DFT results

Task: estimate the r2SCANh result for alpha-potassium hydrogen fluoride [I4/mcm].
Answer: computed widest band gap in the vicinity of the Fermi level 9.073 eV and computed occupied-unoccupied gap 9.073 eV

Task: estimate the r2SCAN+D3(BJ) result for P at the C position (next to 1 Hf and 3 Si) in trigonal HfSiC$_2$ [P3m1] (1 of 18 replaced).
Answer: computed widest band gap in the vicinity of the Fermi level 1.343 eV and computed occupied-unoccupied gap 0.000 eV

Task: estimate the GGA-PBE result for P at the Si position (site 4 of 6) in trigonal Si$_6$Ge$_5$Sn [P3m1] (1 of 18 replaced).
Answer: computed widest band gap in the vicinity of the Fermi level 0.443 eV and computed occupied-unoccupied gap 0.000 eV

Task: estimate the HSEsol result for hexagonal silicon dioxide [P6$_3$22].
Answer: computed widest band gap in the vicinity of the Fermi level 7.218 eV and computed occupied-unoccupied gap 7.218 eV
Experimentally, SiO2 (phase not stated) has a band gap of 8.95 eV.

Task: estimate the HSEsol result for rock-salt calcium monotelluride [Fm$\bar{3}$m].
Answer: computed widest band gap in the vicinity of the Fermi level 2.324 eV and computed occupied-unoccupied gap 2.324 eV
In the lab, it shows an optical gap of 4.1 eV.

Q: What does PBE0@PBE give for α-trisilicon tetranitride [P31c]?
A: The computed widest band gap in the vicinity of the Fermi level is 6.829 eV and the computed occupied-unoccupied gap is 6.829 eV.
Measurements on Si3N4 (P31c) find an optical gap of 5.6 eV (powder, diffuse reflectance edge).

Q: What does HSE06@PBE give for tetragonal lithium nitride hydride [I4$_1$/a]?
A: The computed widest band gap in the vicinity of the Fermi level is 3.156 eV and the computed occupied-unoccupied gap is 3.156 eV.

Task: estimate the GGA-PBEsol result for Ge at the As position in tetragonal Sr$_4$As$_2$O [I4/mmm] (1 of 10 replaced).
Answer: computed widest band gap in the vicinity of the Fermi level 0.637 eV and computed occupied-unoccupied gap 0.000 eV

Task: estimate the HSE06@PBE result for a neutral native Zn interstitial in rhombohedral ZnMgGe$_2$O$_6$ [R3] (40-atom supercell).
Answer: computed widest band gap in the vicinity of the Fermi level 2.961 eV and computed occupied-unoccupied gap 1.912 eV

Task: estimate the GGA-PBE result for Si at the Ga position (site 1 of 2) in beta-digallium triselenide [Cc] (x_Si = 8.33%).
Answer: computed widest band gap in the vicinity of the Fermi level 0.903 eV and computed occupied-unoccupied gap 0.000 eV
Experimentally, undoped Ga2Se3 (β, Cc) has a band gap of 1.96 eV (300 K, indirect, electroabsorption).

Q: What does LAK give for a neutral O interstitial in WMoTeSe3 [Cm] (24-atom cell)?
A: The computed widest band gap in the vicinity of the Fermi level is 0.362 eV and the computed occupied-unoccupied gap is 0.362 eV.

Task: estimate the GGA-PBE result for Zn at the Bi position in a sheet of BiSbSeTe$_2$ (1 of 4 replaced) (remark: doubtful: the moment doesn't fit the electron count, so bands are partly filled on this k-mesh).
Answer: computed widest band gap in the vicinity of the Fermi level 0.685 eV and computed occupied-unoccupied gap 0.000 eV

Task: estimate the GGA-PBEsol result for As substituting for P in a sheet of P (under +0.8% of biaxial strain in its plane, 1 in 32).
Answer: computed widest band gap in the vicinity of the Fermi level 0.904 eV and computed occupied-unoccupied gap 0.904 eV

Task: estimate the HSE result for a sheet of SnO.
Answer: computed widest band gap in the vicinity of the Fermi level 3.927 eV and computed occupied-unoccupied gap 3.927 eV

Task: estimate the AM05 result for In at the Ge position (site 5 of 5) in monoclinic germanium carbide [Cm] (1 of 15 replaced).
Answer: computed widest band gap in the vicinity of the Fermi level 1.679 eV and computed occupied-unoccupied gap 0.000 eV

Q: What does PBE+D3 give for orthorhombic bismuth selenide chloride [Pnma]?
A: The computed widest band gap in the vicinity of the Fermi level is 1.534 eV and the computed occupied-unoccupied gap is 1.534 eV.